Q: What does DFT-r2SCAN give for Sc$_{8}$C$_{3}$NSe$_{3}$ (space group R$\bar{3}$m)?
A: The shear modulus is 82.7 GPa, the Young's modulus is 200 GPa, the Poisson ratio is 0.21, the density is 4.30 g/cm³, the hydrostatic bulk modulus is 116 GPa and the universal anisotropy index is 0.11.

Q: What does DFT-r2SCAN give for YbMn$_{2}$As$_{2}$ (ytterbium manganese arsenide) (space group P$\bar{3}$m1)?
A: The shear modulus is 43.7 GPa, the Young's modulus is 106 GPa, the Poisson ratio is 0.21, the density is 6.94 g/cm³, the hydrostatic bulk modulus is 61.6 GPa and the universal anisotropy index is 0.21.

Task: estimate the r2SCAN+U result for Ba$_{2}$FeIrO$_{6}$ (barium iron iridium oxide) (space group P$\bar{3}$m1).
Answer: shear modulus 70.5 GPa, Young's modulus 182 GPa, Poisson ratio 0.29, density 7.64 g/cm³, hydrostatic bulk modulus 143 GPa and universal anisotropy index 0.12

Q: What does DFT-r2SCAN give for Pd$_{2}$ZrAl intermetallic (space group P6$_{3}$/mmc)?
A: The shear modulus is 50.9 GPa, the Young's modulus is 138 GPa, the Poisson ratio is 0.35, the density is 8.05 g/cm³, the hydrostatic bulk modulus is 159 GPa and the universal anisotropy index is 0.18.

Task: estimate the r2SCAN+U result for Mg$_{2}$MnVO$_{6}$ (magnesium manganese vanadium oxide) (space group P1).
Answer: shear modulus 85.3 GPa, Young's modulus 216 GPa, Poisson ratio 0.26, density 4.18 g/cm³, hydrostatic bulk modulus 149 GPa and universal anisotropy index 0.33

Task: estimate the DFT-r2SCAN result for TiTa$_{4}$Nb$_{4}$ intermetallic (space group I4/mmm).
Answer: shear modulus 43.4 GPa, Young's modulus 120 GPa, Poisson ratio 0.39, density 11.8 g/cm³, hydrostatic bulk modulus 176 GPa and universal anisotropy index 0.07

Q: What does DFT-r2SCAN give for Nb6FeNi (space group Pm-3)?
A: The shear modulus is 79.3 GPa, the Young's modulus is 208 GPa, the Poisson ratio is 0.31, the density is 8.47 g/cm³, the hydrostatic bulk modulus is 181 GPa and the universal anisotropy index is 0.62.

Q: What does r2SCAN+U+rVV10 give for Cr$_{3}$O$_{8}$ (chromium oxide) (space group C2/m)?
A: The shear modulus is 24.6 GPa, the Young's modulus is 60.4 GPa, the Poisson ratio is 0.23, the density is 3.45 g/cm³, the hydrostatic bulk modulus is 25.6 GPa and the universal anisotropy index is 7.3.

Q: What does r2SCAN+rVV10 give for orthorhombic Bi2Se3 (space group Pnma)?
A: The shear modulus is 14.0 GPa, the Young's modulus is 36.4 GPa, the Poisson ratio is 0.30, the density is 7.65 g/cm³, the hydrostatic bulk modulus is 28.2 GPa and the universal anisotropy index is 3.9.
Measurements on Bi2Se3 (R-3m) find a Young's modulus of 70 GPa (360 nm film on c-plane sapphire, nanoindentation) and a density of 7500 kg/m³. Measurements on Bi2Se3 (rhombohedral tetradymite, R-3m) find a bulk modulus of 53 GPa (300 K, high-pressure powder XRD).

Q: What does DFT-r2SCAN give for Ta$_{4}$AlC$_{2}$P (space group P$\bar{6}$m2)?
A: The shear modulus is 135 GPa, the Young's modulus is 336 GPa, the Poisson ratio is 0.24, the density is 12 g/cm³, the hydrostatic bulk modulus is 216 GPa and the universal anisotropy index is 0.51.

Task: estimate the r2SCAN+rVV10 result for ZrHSeI (space group R3m).
Answer: shear modulus 26.1 GPa, Young's modulus 64.9 GPa, Poisson ratio 0.24, density 5.94 g/cm³, hydrostatic bulk modulus 34.6 GPa and universal anisotropy index 4.3

Q: What does DFT-r2SCAN give for La$_{2}$CoNiGe$_{4}$ (lanthanum cobalt nickel germanide) (space group Amm2)?
A: The shear modulus is 56.6 GPa, the Young's modulus is 142 GPa, the Poisson ratio is 0.26, the density is 7.35 g/cm³, the hydrostatic bulk modulus is 96.4 GPa and the universal anisotropy index is 0.12.

Task: estimate the r2SCAN+rVV10 result for CH3LaO7S (space group P43).
Answer: shear modulus 20.0 GPa, Young's modulus 52.6 GPa, Poisson ratio 0.31, density 3.50 g/cm³, hydrostatic bulk modulus 46.7 GPa and universal anisotropy index 1.5

Q: What does DFT-r2SCAN give for Ta2Nb2C3 (space group C2/m)?
A: The shear modulus is 157 GPa, the Young's modulus is 394 GPa, the Poisson ratio is 0.25, the density is 11.1 g/cm³, the hydrostatic bulk modulus is 266 GPa and the universal anisotropy index is 0.16.

Q: What does DFT-r2SCAN give for ScHfBi intermetallic (space group I4/mmm)?
A: The shear modulus is 37.0 GPa, the Young's modulus is 97.0 GPa, the Poisson ratio is 0.31, the density is 10 g/cm³, the hydrostatic bulk modulus is 84.3 GPa and the universal anisotropy index is 0.62.

Q: What does r2SCAN+rVV10 give for CaSn$_{2}$Bi intermetallic (space group P4/mmm)?
A: The shear modulus is 15.2 GPa, the Young's modulus is 41.3 GPa, the Poisson ratio is 0.36, the density is 7.29 g/cm³, the hydrostatic bulk modulus is 49.6 GPa and the universal anisotropy index is 0.81.

Task: estimate the DFT-r2SCAN result for MoPt5 (space group Cmmm).
Answer: shear modulus 93.2 GPa, Young's modulus 251 GPa, Poisson ratio 0.35, density 19.4 g/cm³, hydrostatic bulk modulus 271 GPa and universal anisotropy index 0.29

Task: estimate the r2SCAN+rVV10 result for C$_{32}$H$_{32}$N$_{2}$O$_{2}$ (space group P$\bar{1}$).
Answer: shear modulus 5.5 GPa, Young's modulus 14.5 GPa, Poisson ratio 0.33, density 1.30 g/cm³, hydrostatic bulk modulus 10.9 GPa and universal anisotropy index 22

Task: estimate the DFT-r2SCAN result for HfFe4Si2 (space group Pnnm).
Answer: shear modulus 82.8 GPa, Young's modulus 213 GPa, Poisson ratio 0.29, density 8.37 g/cm³, hydrostatic bulk modulus 164 GPa and universal anisotropy index 1.9

Task: estimate the r2SCAN+rVV10 result for Ni$_{2}$VSe$_{4}$ (nickel vanadium selenide) (space group P$\bar{4}$2m).
Answer: shear modulus 13.5 GPa, Young's modulus 34.6 GPa, Poisson ratio 0.29, density 5.14 g/cm³, hydrostatic bulk modulus 23.5 GPa and universal anisotropy index 3.0

Q: What does DFT-r2SCAN give for Mg$_{2}$PdAg intermetallic (space group Fm$\bar{3}$m)?
A: The shear modulus is 33.3 GPa, the Young's modulus is 88.5 GPa, the Poisson ratio is 0.33, the density is 6.50 g/cm³, the hydrostatic bulk modulus is 86.7 GPa and the universal anisotropy index is 2.2.

Q: What does DFT-r2SCAN give for LaMgZn2Al (space group I-4m2)?
A: The shear modulus is 45.7 GPa, the Young's modulus is 112 GPa, the Poisson ratio is 0.22, the density is 5.03 g/cm³, the hydrostatic bulk modulus is 66.3 GPa and the universal anisotropy index is 0.22.

Q: What does DFT-r2SCAN give for CuFeCrS$_{4}$ (copper iron chromium sulfide) (space group P4$_{1}$22)?
A: The shear modulus is 45.1 GPa, the Young's modulus is 117 GPa, the Poisson ratio is 0.30, the density is 4.33 g/cm³, the hydrostatic bulk modulus is 95.0 GPa and the universal anisotropy index is 0.03.

Q: What does DFT-r2SCAN give for Ni$_{2}$Pt$_{3}$Au intermetallic (space group P4/mmm)?
A: The shear modulus is 67.2 GPa, the Young's modulus is 183 GPa, the Poisson ratio is 0.36, the density is 17.5 g/cm³, the hydrostatic bulk modulus is 218 GPa and the universal anisotropy index is 0.39.

Task: estimate the DFT-r2SCAN result for MgNiIn$_{2}$ intermetallic (space group Cmcm).
Answer: shear modulus 28.9 GPa, Young's modulus 77.2 GPa, Poisson ratio 0.33, density 6.78 g/cm³, hydrostatic bulk modulus 77.2 GPa and universal anisotropy index 0.61

Q: What does DFT-r2SCAN give for GdCu$_{4}$Al$_{8}$ intermetallic (space group I4/mmm)?
A: The shear modulus is 73.8 GPa, the Young's modulus is 182 GPa, the Poisson ratio is 0.23, the density is 5.34 g/cm³, the hydrostatic bulk modulus is 113 GPa and the universal anisotropy index is 0.03.

Task: estimate the DFT-r2SCAN result for TiPd$_{3}$Au$_{4}$ intermetallic (space group Immm).
Answer: shear modulus 47.8 GPa, Young's modulus 131 GPa, Poisson ratio 0.37, density 14.8 g/cm³, hydrostatic bulk modulus 167 GPa and universal anisotropy index 0.82

Q: What does DFT-r2SCAN give for YScAg2 (space group Fm-3m)?
A: The shear modulus is 26.9 GPa, the Young's modulus is 72.4 GPa, the Poisson ratio is 0.35, the density is 6.62 g/cm³, the hydrostatic bulk modulus is 79.3 GPa and the universal anisotropy index is 0.08.

Q: What does r2SCAN+rVV10 give for Ag$_{3}$Hg$_{2}$In$_{3}$Te$_{8}$ (silver mercury indium telluride) (space group P$\bar{4}$)?
A: The shear modulus is 13.5 GPa, the Young's modulus is 36.7 GPa, the Poisson ratio is 0.36, the density is 6.43 g/cm³, the hydrostatic bulk modulus is 44.3 GPa and the universal anisotropy index is 1.1.

Q: What does DFT-r2SCAN give for UIrGe$_{2}$ (uranium iridium germanide) (space group Immm)?
A: The shear modulus is 59.0 GPa, the Young's modulus is 154 GPa, the Poisson ratio is 0.31, the density is 12.4 g/cm³, the hydrostatic bulk modulus is 134 GPa and the universal anisotropy index is 0.39.

Q: What does DFT-r2SCAN give for TiVCP (space group P$\bar{3}$m1)?
A: The shear modulus is 151 GPa, the Young's modulus is 368 GPa, the Poisson ratio is 0.22, the density is 5.01 g/cm³, the hydrostatic bulk modulus is 215 GPa and the universal anisotropy index is 0.35.

Q: What does r2SCAN+rVV10 give for Tl$_{2}$PbHfS$_{4}$ (thallium lead hafnium sulfide) (space group C2/c)?
A: The shear modulus is 25.5 GPa, the Young's modulus is 65.2 GPa, the Poisson ratio is 0.28, the density is 7.59 g/cm³, the hydrostatic bulk modulus is 48.7 GPa and the universal anisotropy index is 1.1.